{"formula": "Al-Pd compound Al₂Pd₃", "sg": "I4/mmm, No. 139", "case": "neutral missing aluminum atom, cell size N_atoms = 25", "xc": "DFT-PBE", "N(E) within ~0.4 eV of E_F [states/eV per atom]": 0.383}
{"formula": "MoSeTe", "sg": "Pmn2₁, No. 31", "case": "two-dimensional (2D) nanosheet, 1L nanosheet", "xc": "DFT (LDA)", "remark": "doubtful: it includes the strain energy of another functional's geometry", "formation energy [eV/atom]": -0.31}
{"formula": "yttrium germanide YGe₃", "sg": "Cmcm, No. 63", "case": "(001) surface, d_slab = 7.8 Å", "xc": "DFT-PBEsol", "E_vac − E_F [eV]": 4.16}
{"formula": "titanium tungsten germanide Ti₂WGe₆", "sg": "C222, No. 21", "xc": "DFT-PBEsol", "lowest zone-center optical phonon frequency (negative if imaginary) [1/cm]": 92.16}
{"formula": "In-Pd-Au-Sn compound InPdAu₃Sn₃", "sg": "Pm, No. 6", "xc": "DFT (LDA)", "remark": "doubtful: it includes the strain energy of another functional's geometry", "formation energy [eV/atom]": -0.20}
{"formula": "CNZr₂", "sg": "R3̄m, No. 166", "case": "(101̄0) surface, d_slab = 3.8 Å", "xc": "DFT-PBE", "E_vac − E_F [eV]": 2.57}
{"formula": "In₂SeTe", "sg": "P3m1, No. 156", "case": "two-dimensional (2D) nanosheet, N = 3 layers", "xc": "HSE06@PBE", "remark": "doubtful", "conduction band minimum below the vacuum level [eV]": 4.49}
{"formula": "hafnium tantalum niobium carbide Hf₂Ta₂NbC₅", "sg": "C2/m, No. 12", "case": "sulfur on the carbon site (next to 1 Hf, 2 Nb and 3 Ta), on 1 of 15 sublattice sites", "xc": "rev-vdW-DF2", "N(E) within ~0.4 eV of E_F [states/eV per atom]": 0.280}
{"formula": "Bi₂SeTe₂", "sg": "R3m, No. 160", "xc": "PBE+D3(BJ)", "unit cell dimension a [Å]": 4.302, "c-axis length [Å]": 29.46, "mass per unit volume [g/cm3]": 7.935, "average nearest-neighbor distance [Å]": 3.019, "mean interlayer d-spacing [Å]": 9.819, "lab value": "Bi2SeTe2 (kawazulite, R-3m): density 8.08 g/cm³ (calculated from X-ray cell)"}
{"formula": "beta-cobalt", "case": "(111) surface, d_slab = 6.0 Å", "xc": "DFT-PBEsol", "N(E) within ~0.2 eV of E_F [states/eV per atom]": 1.269, "spin polarization near E_F [%]": -76.63, "largest atomic spin magnetic moment [μB]": 1.723}
{"formula": "Cs2SnI3Cl3", "sg": "Fmm2", "xc": "DFT-PBE", "remark": "doubtful", "directionally averaged hole effective mass (harmonic mean) [m_e]": 0.811}
{"formula": "iridium platinum oxide IrPtO₄", "sg": "Cmmm, No. 65", "case": "(010) surface, d_slab = 6.5 Å", "xc": "MACE-MPA-0 (machine-learned potential)", "surface formation energy [J/m2]": 1.10}
{"formula": "cobalt nickel silicide CoNiSi₄", "sg": "C2/m, No. 12", "case": "(100) surface, d_slab = 12.3 Å", "xc": "DFT-PBEsol", "N(E) within ~0.2 eV of E_F [states/eV per atom]": 0.259}
{"formula": "Pb2SnSeTe2", "sg": "Imm2", "case": "(100) surface, 8.9 Å film", "xc": "DFT-PBE", "conduction band minimum below the vacuum level [eV]": 3.83}
{"formula": "BN (boron nitride)", "sg": "P6̄m2, No. 187", "xc": "rev-vdW-DF2", "calculated electronic band gap [eV]": 4.29, "lab value": "optical gap 6.04 eV (deep-UV cryogenic micro-photoluminescence of the exciton)"}
{"formula": "delta-NbNi₃", "case": "(100) surface, d_slab = 4.2 Å", "xc": "r2SCAN+rVV10", "E_vac − E_F [eV]": 4.87}